Calculated properties

Calculations on full-Heusler Co₂FeGe (+2% biaxial strain in the (001) plane, other dimensions held) with mBEEF yield a near-Fermi-level density of states (DOS, window half-width ≈ 0.2 eV) of 0.161 states/eV per atom, an average vF of 9.459 10⁵ m/s, a spin polarization near EF of 94.82 %, a largest atomic spin magnetic moment of 3.098 μB, a ΔE vs. the undeformed cell of 11.56 meV atom⁻¹ and a mean in-plane stress (negative in compression) of 7.931 GPa.

Calculations on D019 Fe3Ge (P63/mmc) with PBEsol yield a near-Fermi-level density of states (DOS, window half-width ≈ 0.2 eV) of 0.718 states/eV per atom, a spin polarization near EF of -27.57 % and a largest atomic spin magnetic moment of 2.064 μB. When it is measured, the ordered moment is 2 μB (hexagonal kagome, Mn3Sn type, for Fe).